TaW (space group No. 65)
functional: DFT (LDA)
formation energy: -0.08 eV/atom

ordered Sn0.5Ge0.5 (space group No. 216)
functional: MACE-MPA-0 (machine-learned potential)
remark: without LO-TO splitting
highest zone-center phonon frequency: 193 cm-1

CuAu-type In0.5Ga0.5As, pressurized to 1.5 GPa
functional: DFT-HSE06
calculated smallest direct gap: 0.866 eV
lab value: In0.5Ga0.5As (alloy, F-43m): band gap 0.72 eV (polycrystal, 300 K, direct, n = 5e16 to 2.5e18 cm-3, photoconductivity)

Ge9Sn2Si (space group No. 8), +1.5% [001] uniaxial strain
functional: SevenNet-l3i5 (machine-learned potential)
volume: 25.3 Å³/atom

ThCu2 (space group No. 191)
functional: MACE-MPA-0 (machine-learned potential)
volume: 19.7 Å³/atom
lab value: volume 19.02 Å³/atom (diffraction)

cubic BaF2 (space group No. 225), (110)-plane biaxial strain: -1%
functional: DFT-PBE
volume: 20.4 Å³/atom
lab value: unstrained BaF2 (Fm-3m): volume 19.86 Å³/atom (diffraction)

CdHgS2 (space group P3m1)
functional: DFT-PBE
calculated smallest direct gap: 0.191 eV

Au2AgSb (space group P-6m2)
functional: PBE+D3(BJ)
density of states within about 0.2 eV of the Fermi level: 0.452 states/eV per atom
mean Fermi velocity: 8.180 10⁵ m/s

Al4P3N (space group P-43m)
functional: GW (G₀W₀@PBEsol)
calculated smallest direct gap: 1.466 eV

c-ZrO2, pressurized to 6 GPa
functional: rigid-ion Morse (force field)
volume: 10.8 Å³/atom
lab value: ZrO2 (Fm-3m) at ambient pressure: volume 11.34 Å³/atom (diffraction)

HfTiO4 (space group R-3m)
functional: DFT-PBE
calculated band gap: 1.77 eV
lab value: HfTiO4 (orthorhombic, Pbcn): optical gap 3.42 eV (film, as deposited, indirect allowed transition, XPS Hf:Ti 0.48:0.52, optical absorption)

cubic BaZrO3 (space group Pm-3m), +2.4% uniaxial strain along [001]
functional: LAK
calculated smallest direct gap: 4.040 eV
lab value: unstrained BaZrO3 (cubic perovskite, Pm-3m): smallest direct gap 5.3 eV (Γ-Γ)